DFT results

Crystal & Symmetry & Case & measured & Theory & Remark & Result \\
\hline
SnSi2O6 & C222, orthorhombic & +3% strain along [010], no Poisson relaxation & - & PET-OMat-S (machine-learned potential) & - & total energy per atom referenced to zero strain 4.250 meV per atom; uniaxial stress (tension positive) 2.836 GPa \\
rock-salt yttrium arsenide & - & - & - & optB88-vdW & - & density of electronic states g(E) within roughly 0.2 eV on either side of the Fermi level 0.104 states/eV per atom \\
InGa4Al3Sb8 & R3m, rhombohedral & at 4 GPa & - & DFT-PBEsol & - & cell volume per atom 27.7 Å³ per atom \\
Cs2TaNbO6 & Pmm2, orthorhombic & - & - & DFT-PBE & - & computed energy band gap 1.88 eV \\
selenium & P3121, trigonal & [11-20], [1-100] shear strain component = +4.5% & - & DFT (LDA) & - & total energy per atom referenced to zero strain 2.779 meV per atom; shearing stress 0.862 GPa \\
rock-salt titanium carbide & - & - & - & MACE-MPA-0 (machine-learned potential) & without LO-TO splitting & ω_max(Γ) 461 cm⁻¹ \\
Cr4OS3Cl4 & Pmm2, orthorhombic & - & - & DFT (LDA) & - & maximum local spin moment 3.253 μB \\
Li3Cr3SiO8 & P2, monoclinic & - & - & PBE+U & - & ΔHf -2.54 eV atom⁻¹ \\
MgZnSe2 & P3m1 & - & - & LAK & - & computed energy band gap 2.51 eV \\
corundum-type Mg4Ta2O9 & P-3c1, trigonal & - & - & HSE06@PBE & - & computed direct band gap 6.166 eV \\
Cd3GaN & Pm-3m, cubic & - & - & DFT-PBEsol & - & computed energy band gap 0.00 eV \\
AuPd3 & I4/mmm, tetragonal & - & - & DFT-PBEsol & - & cell volume per atom 15.1 Å³ per atom \\
rock-salt aluminum arsenide & Fm-3m, cubic & - & AlAs (zinc blende, F-43m): highest zone-centre phonon 363 cm⁻¹ (Raman) & DFT-PBEsol & without LO-TO splitting & ω_max(Γ) 195 cm⁻¹ \\
CoPd & Pm-3m & - & - & MACE-MPA-0 (machine-learned potential) & - & cell volume per atom 13.7 Å³ per atom \\
WMoS4 & P-3m1 & - & WMoS4 (alloy, P63/mmc): band gap 1.4 eV (photoluminescence at ambient conditions) & vdW-DF2 & - & computed energy band gap 0.66 eV \\
GeAs2S2Te2 & Cm, monoclinic & at 6 GPa & - & PET-OMat-S (machine-learned potential) & - & cell volume per atom 23.0 Å³ per atom \\
Ge4Sn2S4TeSe & Amm2 & - & - & PET-OMAD-S (machine-learned potential) & - & cell volume per atom 22.5 Å³ per atom \\
monoclinic zirconia & - & -1.5% (010) biaxial strain & unstrained ZrO2 (P21/c): band gap 5.5 eV & HSE06@PBE & - & computed energy band gap 5.54 eV \\
wurtzite gallium nitride & - & +0.8% (10-10) biaxial strain & unstrained GaN (wurtzite, P63mc): band gap 3.4 eV (optical) & HSE06@PBE & - & computed direct band gap 2.774 eV \\
aluminum & Fm-3m, cubic & - & volume 16.60 Å³/atom (diffraction) & LAK & - & cell volume per atom 15.8 Å³ per atom \\
MgZnO2 & I-42d, tetragonal & +1% (100) biaxial strain & - & DFT-PBEsol & without LO-TO splitting & ω_max(Γ) 543 cm⁻¹ \\
TaNbO5 & P21/m, monoclinic & [100], [010] shear strain component = +1.12% & - & DFT-PBEsol & - & conduction-band effective mass 0.56 m_0 \\
lithium antimonide & Pm-3m, cubic & - & Li3Sb (Fm-3m): volume 17.75 Å³/atom (diffraction) & PET-OMat-S (machine-learned potential) & - & cell volume per atom 18.3 Å³ per atom \\
LiCu3O2 & R-3m, rhombohedral & at 2.5 GPa & - & BLYP & - & directional harmonic mean hole mass ⟨1/mh*⟩⁻¹ 0.508 m_0 \\
FePtNi6 & P4/mmm, tetragonal & - & - & DFT-PBEsol & - & density of electronic states g(E) within roughly 0.2 eV on either side of the Fermi level 1.268 states/eV per atom; electron spin polarization in an energy window around EF -66.27 %; maximum local spin moment 2.885 μB \\
Li2NbOsO6 & R-3, rhombohedral & - & - & DFT-PBE & - & density of electronic states g(E) within roughly 0.2 eV on either side of the Fermi level 0.381 states/eV per atom; electron spin polarization in an energy window around EF 47.96 %; maximum local spin moment 1.546 μB \\
Fe2PtPd & I4/mmm & - & - & PW91 & - & net spin moment 1.65 μ_B/atom \\
NbReGe2Si2 & Cm, monoclinic & +1% (001) biaxial strain & - & DFT-PBEsol & - & maximum distance from Ge to its first-shell neighbors 2.717 Å; ε⊥ (normal to the (001) plane) -0.577 % \\
alpha-Fe2O3 & R-3c & +3% biaxial strain in the (0001) plane & unstrained Fe2O3 (α (hematite), R-3c): saturation moment per atom 0.002 μB (in a saturating field, along perpendicular to [111], weak ferromagnetic moment of canted antiferromagnet) & rSCAN & - & net spin moment 0.00 μ_B/atom \\
CdZn3O4 & P3m1, trigonal & - & - & AM05 & doubtful: it includes the strain energy of another functional's geometry & ΔHf -1.28 eV atom⁻¹ \\
epsilon-Au3In & - & - & volume 17.98 Å³/atom (diffraction) & DFT-PBE & - & cell volume per atom 19.3 Å³ per atom \\
WTiS4 & Imma, orthorhombic & at 20 GPa & - & PET-MAD-S 1.6 (machine-learned potential) & - & cell volume per atom 15.3 Å³ per atom \\